Computed values

Task: estimate the r2SCAN+rVV10 shifted to the HSE06 gap result for KTlIn$_{2}$Cl$_{8}$ (space group I$\bar{4}$).
Answer: RI at 589 nm (polarization ⊥ c) 1.82 and n$_{c}$(589 nm) 1.81

Q: What does r2SCAN give for Ba$_{3}$Pd$_{3}$In (space group Cmcm)?
A: The formation enthalpy is -0.60 eV atom⁻¹.

Task: estimate the r2SCAN result for K$_{2}$CeTeO$_{6}$ (space group Fm$\bar{3}$m).
Answer: K$_{0}$ 139 GPa

Task: estimate the r2SCAN result for Sr$_{2}$Pd$_{2}$Sn (space group C2/c).
Answer: Drude plasma energy ħΩ_p 2.75 eV, Fermi velocity v$_{F}$ (rms) 3.35 ×10⁵ m/s, resistivity–mean free path product (ρλ) 23.9 ×10⁻¹⁶ Ω m², ω$_{p}$,min 2.27 eV, maximum plasma frequency 3.52 eV and best-axis ρλ 16.6 ×10⁻¹⁶ Ω m²

Task: estimate the r2SCAN result for Sc6Ge2Te3Se (space group C2/m).
Answer: K$_{0}$ 74 GPa

Q: What does r2SCAN give for Zr$_{5}$Rh$_{4}$Pd (space group P4/mmm)?
A: The bare intraband plasma frequency ħω_p is 5.70 eV, the lowest principal unscreened plasma frequency is 3.82 eV, the lowest-energy plasmon is 11.37 eV, the localised surface plasmon Q factor (−ε$_{1}$/ε$_{2}$) for 633 nm light is 0.60, the percentage of solar radiation absorbed by an opaque slab is 37 % and the visible light transmittance of a 10 nm film is 48 %.

Task: estimate the r2SCAN result for LaPd2Ga3 (space group P6/mmm).
Answer: volume per atom 18.3 Å³/atom
Measurements on it find a volume of 18.29 Å³/atom (diffraction).

Task: estimate the r2SCAN result for Ba$_{2}$BiZnO$_{6}$ (space group Fm$\bar{3}$m).
Answer: elastic stiffness C11 144 GPa, elastic stiffness C12 91.9 GPa and elastic stiffness C44 58.6 GPa

Q: What does r2SCAN+rVV10 give for Sr$_{3}$S$_{2}$Cl$_{2}$ (space group C2/m)?
A: The electron band mass is 0.64 m_0.

Task: estimate the r2SCAN shifted to the HSE06 gap result for CaSn$_{2}$S$_{3}$ (space group I4/mmm).
Answer: static refractive index n(0) 4.08, optical dielectric constant 16.7, n(589 nm) 4.45, optical anisotropy Δn in the long-wavelength limit 0.997, birefringence at 589 nm 0.500 and threshold energy for direct absorption of 1 per micrometer 0.57 eV

Q: What does r2SCAN give for MgCd$_{3}$(CO$_{3}$)$_{4}$ (space group R$\bar{3}$)?
A: The energy separation between the two highest valence bands is 0.01 eV.

Task: estimate the r2SCAN result for Zr$_{6}$BAs$_{2}$ (space group P$\bar{6}$2m).
Answer: density of states at the Fermi energy 0.24 per eV per atom

Task: estimate the r2SCAN result for Tutton salt Rb$_{2}$Zn(SO$_{4}$)$_{2}$·6H$_{2}$O.
Answer: formation enthalpy -1.39 eV atom⁻¹

Task: estimate the r2SCAN result for Sr2CaAlO4F (space group Fmmm).
Answer: formation energy relative to the convex hull 15 meV atom⁻¹, cohesive energy E$_{c}$ 5.77 eV atom⁻¹ and mass per unit volume 4.48 g/cm³

Task: estimate the r2SCAN result for Pd$_{2}$Pt$_{9}$Sb (space group P4/mmm).
Answer: DOS(E$_{F}$) (with SOC) 1.08 per eV per atom

Task: estimate the r2SCAN result for Ni2CuB2 (space group P4/mbm).
Answer: R at λ = 450 nm 49 %, R at λ = 550 nm 46 %, R at λ = 633 nm 48 % and R at λ = 650 nm 49 %

Task: estimate the r2SCAN result for Mn$_{4}$Co$_{11}$Ge$_{5}$ (space group R$\bar{3}$m).
Answer: Ge 4p orbital occupancy per atom 3.3 and germanium 4p band centre (filled states only, Fermi level at zero) -4.76 eV

Q: What does r2SCAN give for the Mössbauer hyperfine parameters of 155Gd in GdNi$_{12}$B$_{6}$ (space group R$\bar{3}$m)?
A: The Gd isomer shift relative to the SmPd$_{3}$ source is 0.52 mm/s, the signed quadrupole coupling constant (QCC) of Gd is -2.13 mm/s, the principal EFG component V$_{zz}$ at the Gd site is -4.83 ×10²¹ V/m² and the EFG asymmetry parameter η at the Gd site is 0.00.

Task: estimate the r2SCAN result for YPt$_{4}$In$_{6}$ (space group I$\bar{4}$2m).
Answer: wavelength at the reflectance minimum 700 nm and reflectivity at the dip 43 %

Task: estimate the r2SCAN+U result for Sr$_{2}$Fe$_{2}$(PO$_{4}$)$_{3}$F$_{2}$ (space group P$\bar{1}$).
Answer: band gap pressure coefficient 21.7 meV/GPa, calculated volume deformation potential of the band gap a$_{V}$ -1.45 eV, calculated a$_{V}$ (lowest direct gap) -1.81 eV, logarithmic volume derivative of the magnetic moment 0.34 and bulk modulus −V(∂P/∂V) 66.5 GPa

Task: estimate the r2SCAN result for Sc$_{5}$Pt$_{4}$Si$_{6}$ (space group Immm).
Answer: bare intraband plasma frequency ħω_p 2.28 eV, lowest principal unscreened plasma frequency 1.42 eV, lowest-energy plasmon 18.24 eV, percentage of solar radiation absorbed by an opaque slab 51 %, visible light transmittance of a 10 nm film 23 % and width of the hyperbolic region 0.00 eV

Q: What does r2SCAN give for V$_{5}$MoSb$_{2}$ (space group P$\bar{4}$m2)?
A: The ratio of absorption cross-section to particle volume for a small sphere suspended in water at wavelengths of 400 to 700 nm is 9.7 μm²/μm³ and the ratio of absorption cross-section to particle volume for a small sphere suspended in water at wavelengths of 700 to 1350 nm is 3.0 μm²/μm³.

Task: estimate the r2SCAN result for Ti$_{6}$RhIr (space group Cmmm).
Answer: wavelength at the reflectance minimum 400 nm and reflectivity at the dip 47 %

Task: estimate the r2SCAN+U shifted to the HSE06 gap result for Fe$_{3}$Cr$_{2}$Sb(PO$_{4}$)$_{6}$ (space group P1).
Answer: static refractive index n(0) 1.79, optical dielectric constant 3.22, n(589 nm) 1.64, optical anisotropy Δn in the long-wavelength limit 0.105, birefringence at 589 nm 0.313 and threshold energy for direct absorption of 1 per micrometer 1.75 eV